Simulation summary

| Compound | Space group | Case | Functional | Remark | Result | measured |
|---|---|---|---|---|---|---|
| Si4GeCSn2 | Cm | -0.75% biaxial strain in the (001) plane | DFT-r2SCAN | - | lattice constant a 14.36 Å; length of lattice vector b 3.839 Å; c-axis lattice parameter 6.728 Å; mass density 4.370 g/cm^3; mean nearest-neighbor separation 2.200 Å; minimum distance from C to its nearest neighbors 1.928 Å | - |
| Hg4SSe3 | P3m1 | - | DFT-PBEsol | - | lowest optical phonon frequency at Γ (imaginary shown as negative) 19.52 cm-1 | - |
| Sn3Si3C2 | P3m1 | - | PET-OMAD-S (machine-learned potential) | without LO-TO splitting | highest optical phonon frequency at Γ 640 cm-1 | - |
| wurtzite ZnS | P63mc | - | DFT-PBEsol | - | formation energy per atom -0.8 eV atom⁻¹ | ZnS (F-43m): formation enthalpy -206.1 kJ/mol |
| InGaS3 | R3c | +4.5% shear deformation between [11-20] and [1-100] | DFT-PBE | - | strain energy per atom 2.875 meV atom⁻¹; shear stress 0.975 GPa | - |
| alpha-LiAlO2 | - | -0.5% [0001] uniaxial strain | rigid-ion Morse (force field) | without LO-TO splitting | highest optical phonon frequency at Γ 852 cm-1 | - |
| HfTi4N5 | R-3m | +0.75% [11-20] uniaxial strain | r2SCAN+D3(BJ) | - | mean density of states in a window of roughly ±0.2 eV centred on EF 0.406 states/eV per atom | - |
| beta-ZrSi | Cmcm | - | DFT-PBE | - | mean density of states in a window of roughly ±0.2 eV centred on EF 0.283 states/eV per atom | - |
| TaVSe5 | I4mm | at 1 GPa | DFT-PBE | - | mean density of states in a window of roughly ±0.2 eV centred on EF 0.630 states/eV per atom; electron spin polarization in an energy window around EF 15.94 % | - |
| AlGa5P6 | Cm | - | SevenNet-l3i5 (machine-learned potential) | - | volume per atom 21 Å³ per atom | - |
| Ru5Co | P-6m2 | - | SevenNet-0 (machine-learned potential) | - | formation energy per atom 0.1 eV atom⁻¹ | - |
| Au2PdSn | Fm-3m | - | DFT-r2SCAN | - | volume per atom 18 Å³ per atom | - |
| tetragonal HfO2 | - | under biaxial strain of +4.5% in the (001) plane | DFT-PBEsol | - | strain component in the direction normal to (001) -1.405 % | - |
| CoAg | P-6m2 | -1.2% [11-20] uniaxial strain | DFT (LDA) | - | magnetization M 0.8 μB per atom | - |
| Sr2ScBiO6 | P4/mmm | - | SevenNet-0 (machine-learned potential) | - | lowest optical phonon frequency at Γ (imaginary shown as negative) -88.99 cm-1 | - |
| SmRuSi | P4/nmm | +2.4% biaxial strain in the (001) plane | MACE-MPA-0 (machine-learned potential) | - | volume per atom 21 Å³ per atom | unstrained SmRuSi (P4/nmm): volume 19.50 Å³/atom (diffraction) |
| cassiterite (SnO2) | - | - | AM05 | - | lowest optical phonon frequency at Γ (imaginary shown as negative) 61.47 cm-1 | - |
| CdCrB3O7 | Cmme | - | PBE+U | - | lattice constant a 7.968 Å; length of lattice vector b 11.97 Å; c-axis lattice parameter 4.542 Å | - |
| LiNbO3 | C2/m | - | DFT-PBE | - | calculated smallest valence-to-conduction band gap at the same k-point 3.753 eV | LiNbO3 (R3c): smallest direct gap 4.3 eV (single crystal, 298 K, direct transition) |
| GeSb2Te4 | - | free-standing 2D crystal | DFT-PBE | without LO-TO splitting | highest optical phonon frequency at Γ 184 cm-1 | - |
| Al3B5N8 | Cm | -2% [100] uniaxial strain | DFT-PBEsol | - | volume per atom 7 Å³ per atom | - |
| In3Al3P3Sb2As | P1 | - | PET-MAD-S 1.6 (machine-learned potential) | - | speed of sound (longitudinal, polycrystalline) 4.771 km s⁻¹; aggregate shear-wave velocity VS 2.661 km s⁻¹; ΘD (elastic) 297.9 K | - |
| fcc Fe | - | - | DFT-r2SCAN | not the ground state | magnetization M 2.8 μB per atom | Fe (fcc, Fm-3m): saturation moment per atom 2.5 μB (film, metastable fcc, epitaxial, high-spin, lattice constant 3.65 A) |
| GeO2 | Fddd | - | DFT-PBEsol | - | lowest optical phonon frequency at Γ (imaginary shown as negative) -121.6 cm-1; mean clamped-ion dielectric constant 2.750; mean long-wavelength refractive index 1.658 | GeO2 (P42/mnm): electronic permittivity 4.4 (along c); GeO2 (quartz, P3121): refractive index 1.735 |